{"formula": "YGeS", "sg": "P4/nmm, no. 129", "xc": "r2SCAN", "remark": "without LO-TO splitting", "top zone-centre optical mode [1/cm]": 285}
{"formula": "In4P3Sb", "sg": "P-43m", "xc": "PBEsol", "remark": "without LO-TO splitting", "top zone-centre optical mode [1/cm]": 296}
{"formula": "Mg2PbSiP4", "sg": "I-4, no. 82", "xc": "r2SCAN", "remark": "without LO-TO splitting", "top zone-centre optical mode [1/cm]": 459}
{"formula": "fergusonite LaNbO4", "sg": "C2/c", "case": "-2.4% biaxial strain in the (001) plane", "xc": "PBEsol", "remark": "without LO-TO splitting", "top zone-centre optical mode [1/cm]": 789, "measured": "unstrained LaNbO4 (monoclinic fergusonite, C2/c): highest zone-centre phonon 803.4 cm⁻¹ (powder, 300 K, Raman spectroscopy)"}